Q: What does GGA-PBEsol give for tetragonal Nb1 Ru2 Ti1 (P4/mmm) (shear strain of +2.4% between the [100] and [001] directions)?
A: The D(E) averaged from about 0.2 eV below to about 0.2 eV above EF is 1.022 states/eV per atom, the average vF is 3.230 10⁵ m/s, the strain energy is 2.417 meV atom⁻¹ and the σ_shear is 2.125 GPa.

Q: What does PBE0 give for tetragonal Ba2 Hf1 S4 (I4/mmm)?
A: The computed VBM–CBM gap is 2.32 eV.

Q: What does PET-OMAD-S (machine-learned potential) give for WC-type ZrS (P-6m2) (+2% biaxial strain in the (10-10) plane, other dimensions held)?
A: The lowest optical phonon frequency at Γ (imaginary shown as negative) is 291.5 cm^-1.

Q: What does GGA-PBEsol give for Ti2Mn2AlGa3 (I4mm)?
A: The theoretical density is 6.565 g/cc, the average nearest-neighbor distance ⟨dNN⟩ is 2.625 Å, the length of lattice vector a is 3.879 Å, the lattice constant c is 14.85 Å, the avg. distance from Al to its 12 NNs is 2.714 Å and the avg. distance from Ga to its 12 NNs is 2.703 Å.

Task: estimate the GGA-PBEsol result for trigonal Ca1 I1 O6 Tl1 (P312) (remark: doubtful).
Answer: directionally averaged hole effective mass (harmonic mean) 4.700 m_e

Task: estimate the B3LYP result for monoclinic Cu2SiS3 ((001) biaxial strain, ε = -1.5%).
Answer: computed minimum direct band gap 2.791 eV
In the lab, unstrained Cu2SiS3 (Cc) shows a band gap of 2.56 eV (powder).

Task: estimate the PET-MAD-S 1.6+D3(BJ) (machine-learned potential) result for cubic F6 Ga1 Y1 (Fm-3m).
Answer: formation energy per atom -3.67 eV/atom

Q: What does HSE06 hybrid DFT give for triclinic F6 In1 Rb1 Sn1 (P1)?
A: The computed minimum direct band gap is 5.234 eV.